DFT results

According to MACE-MPA-0 (machine-learned potential), Cu2Si2Th (P4/nmm) has a V/N of 16.8 A^3/atom. In experiments on Lu2O7Si2 (C2/m), the volume is 12.51 Å³/atom (293 K, diffraction). According to SevenNet-l3i5 (machine-learned potential), thortveitite-type Lu2O7Si2 has a V/N of 12.7 A^3/atom. At the DFT (PBEsol) level, GeSiTi (P2/c) shows a V/N of 14.6 A^3/atom. When ClFSr (P4/nmm) is measured, the volume is 19.74 Å³/atom (diffraction). At the SevenNet-0 (machine-learned potential) level, ClFSr (P63/mmc) shows a V/N of 21.6 A^3/atom. According to DFT (PBEsol), AlAs5GaIn3 (R3m) has a V/N of 26.0 A^3/atom. According to PET-OMAD-S (machine-learned potential), AlInN3Sc (P3m1) has a V/N of 10.7 A^3/atom. According to MACE-MPA-0 (machine-learned potential), Si7C (P-43m) has a V/N of 17.3 A^3/atom. According to DFT (PBE), GeO4Sn (Cmmm) has a V/N of 11.4 A^3/atom. According to DFT (PBE), B3GaIn2N3P3 (P31m) has a V/N of 13.4 A^3/atom. According to DFT (PBEsol), AsBrCd2 (P3m1) has a V/N of 26.5 A^3/atom. When MoSi2 (I4/mmm) is measured, the volume is 13.42 Å³/atom (diffraction). According to PET-OMAD-S (machine-learned potential), α-MoSi2 (I4/mmm) has a V/N of 13.3 A^3/atom. Measurements on MgO3Ti (R-3) find a volume of 10.26 Å³/atom (diffraction). According to SevenNet-l3i5+D3(BJ) (machine-learned potential), MgO3Ti (C2/m) has a V/N of 10.5 A^3/atom. Measurements on As2Se3 (C2/m) find a volume of 23.13 Å³/atom (diffraction). At the PBE+D3(BJ) level, As2Se3 (C2/m) shows a V/N of 22.9 A^3/atom. At the PET-OMAD-S (machine-learned potential) level, Ga2AlAs3 (Imm2) shows a V/N of 22.8 A^3/atom. As measured, HgSe (F-43m) has a volume of 28.15 Å³/atom (diffraction). According to RPBE+D3, zinc blende HgSe has a V/N of 30.2 A^3/atom. At the PET-OMat-S (machine-learned potential) level, AlCuNi (F-43m) shows a V/N of 14.3 A^3/atom.